HSE06 run on C15 Ir₂La finished: calculated band gap = 0.00 eV [measured: band gap 0 eV (a metal, no gap)]
r²SCAN run on intermetallic TiMo₂Cr (space group P4/mmm, tetragonal) finished: calculated band gap = 0.00 eV
HSE06 run on lithium silver gold telluride Li₄AgAu₃Te₄ (space group C2/m, monoclinic) finished: calculated band gap = 1.59 eV
PBEsol run on AlBP2 (space group P-4m2), -1.5% uniaxial strain along [110] finished: calculated band gap = 0.32 eV
r²SCANh run on Al₃N₂P (space group P31m, trigonal), same cell size and shape as Ga₃N₂P finished: calculated band gap = 2.14 eV
HSE06 run on lithium cobalt gallium selenide LiCo₂GaSe₄ (space group I4̄2m, tetragonal) finished: calculated band gap = 3.21 eV
PBEsol run on antiperovskite AlLu₃C finished: calculated band gap = 0.00 eV
DSH run on In₃AlSi₂S₂ (space group C2, monoclinic) finished: calculated band gap = 1.65 eV
DD-r²SCANH run on magnesium cadmium zinc selenide Mg₂CdZnSe₄ (space group Cm, monoclinic) finished: calculated band gap = 3.24 eV
HSE06 run on Y₂GeS (space group I4̄2d, tetragonal) finished: calculated band gap = 0.69 eV
r²SCAN run on Ta3NbNi2 (space group Amm2) finished: calculated band gap = 0.00 eV
DD-r²SCANH run on Al2BP3 (space group Imm2), +0.75% biaxial strain in the (001) plane finished: calculated band gap = 1.66 eV
r²SCAN+D3(BJ)-ATM+SOC run on intermetallic Sr₄ZnCdBi₄ (space group Cm, monoclinic) (remark: doubtful: the gap is so narrow that the bands may be crossed or inverted) finished: calculated band gap = 0.03 eV
r²SCAN run on Ag₂BaSiSe₂S₂ (space group Fmm2, orthorhombic) finished: calculated band gap = 1.08 eV
HSE06 run on Ca4ZnSe5 (space group R-3m) finished: calculated band gap = 2.90 eV
HSE06 run on lithium platinate (space group C2/m, monoclinic), external pressure of 10 GPa finished: calculated band gap = 3.93 eV [measured: Li2PtO3 (C2/m) at ambient pressure: band gap 2.3 eV (UV-visible reflectance)]
HSE06 run on intermetallic LiRh₂Ga (space group Fm3̄m, cubic) finished: calculated band gap = 0.00 eV
r²SCAN run on beryllium zinc sulfide BeZn₃S₄ (space group P3m1, trigonal) finished: calculated band gap = 3.21 eV
CAM-B3LYP+SOC run on BaCa3Te4 (space group P4/mmm) finished: calculated band gap = 4.58 eV
HSE06 run on yttrium aluminum indium oxide Y₂AlInO₆ (space group P2₁/c, monoclinic), same cell size and shape as Sc₂AlInO₆ finished: calculated band gap = 6.76 eV
r²SCAN run on strontium titanium niobium oxide Sr₂TiNbO₆ (space group I4/m, tetragonal), uniaxial strain ∥ [110]: +2% finished: calculated band gap = 0.00 eV
HSE06 run on ZrNaAsO₅ (space group C2/c, monoclinic) finished: calculated band gap = 5.10 eV
WC run on MoSi2-type AlAu₂, -0.5% isotropic strain within the (001) plane finished: calculated band gap = 0.00 eV [measured: unstrained AlAu2 (phase not stated): band gap 0 eV (metallic, no gap)]
HSE06 run on GaBiS2 (space group P2/c) finished: calculated band gap = 0.00 eV
GW (G₀W₀@r²SCAN) run on Pd₂K₄SO₅ (space group Cm, monoclinic) finished: calculated band gap = 1.93 eV
PBEsol+DMFT run on intermetallic CrSn₂ (space group P6₂22, hexagonal) (remark: not the ground state) finished: calculated band gap = 0.00 eV
mBJ run on strontium calcium cadmium selenide SrCaCd₄Se₆ (space group C2, monoclinic) finished: calculated band gap = 2.03 eV
PBEsol run on Mg₆GeO₈ (space group Fm3̄m, cubic) finished: calculated band gap = 4.25 eV
HSE06 run on In₂PSb (space group I4̄2d, tetragonal) finished: calculated band gap = 0.71 eV
r²SCAN run on intermetallic YCu₄Zn₂ (space group I4/mmm, tetragonal), (001) biaxial strain, ε∥ = +2.25%, ε⊥ = 0 finished: calculated band gap = 0.00 eV
PBEsol+D3(BJ) run on MgAs₄O₈ (space group P1̄, triclinic) finished: calculated band gap = 1.45 eV
HSE06 run on Hf2TaTiN2 (space group Amm2) finished: calculated band gap = 0.00 eV